First-principles data

DFT (PBE) predicts that Co5Ir3P4 [P-43m, no. 215] has a volume per atom of 12.7 Å3/atom.
DFT (PBEsol) predicts that a 0.66-µm-thick Al3InAs4 layer doped at 1 × 10¹⁵ cm⁻³ has a mixing enthalpy ΔH_mix relative to the binaries of 8.6 meV per atom.
DFT (PBE) gives WPt [Pmma] a calculated bandgap of 0.00 eV.
r2SCAN meta-GGA gives a (01-12)-oriented surface of delafossite YCuO2 [R-3m, no. 166] an E_surf of 0.81 J/m².
DFT (PBE) predicts that a (111)-oriented surface of B2 LuRh has an E_surf of 1.64 J/m².
r2SCAN meta-GGA gives Hf2Pd5Au [P4/mmm, no. 123] a ρ_calc of 13.90 g/cc, a signed distance to the hull of all other phases (positive above) of 113 meV per atom, a cohesive energy of 5.29 eV atom⁻¹ and an electronic density of states at the Fermi level N(EF) of 0.85 per eV per atom.
HSE06 hybrid DFT gives tetragonal SrTiO3 [I4/mcm] a calculated bandgap of 3.39 eV. Measurements on SrTiO3 (I4/mcm) find a band gap of 3.26 eV (perovskite, single crystal, 3 K, optical absorption).
RPBE predicts that a (010)-oriented surface of Mn3GaAl5Ge [Cmcm, no. 63] has a chlorine adsorption energy calculated with the RPBE functional of -0.71 eV.
r2SCAN meta-GGA predicts that a (101)-oriented surface of CaPtSi [I4_1md, no. 109] has an E_surf of 1.16 J/m².
r2SCAN meta-GGA gives LaCoNi4 [Cmmm, no. 65] a heat of formation of -0.17 eV atom⁻¹. Experiment gives LaCoNi4 (CaCu5 type, P6/mmm) a formation enthalpy of -147.3 kJ/mol (298 K).
DFT (PBEsol) predicts that Hf2N2Po [P63/mmc] has a calculated bandgap of 0.00 eV.
HSE06 defect energies with mass action gives Nb-doped WS2 (10^20.6 cm⁻³) grown at 850 °C with an anion share of 0.85 (remark: an upper limit) a log10 of the compensating charge concentration in cm⁻³ of 12.